Calculated properties

Mn2Ga5 [P4/mbm], -3% biaxial strain in the (001) plane
functional: PBEsol
atomic volume: 13.5 Å³/atom
expt.: unstrained Mn2Ga5 (P4/mbm): volume 15.19 Å³/atom (293 K, diffraction)

Mg2AgGaTe3Se [Cc]
functional: PET-OMat-S (machine-learned potential)
atomic volume: 31.4 Å³/atom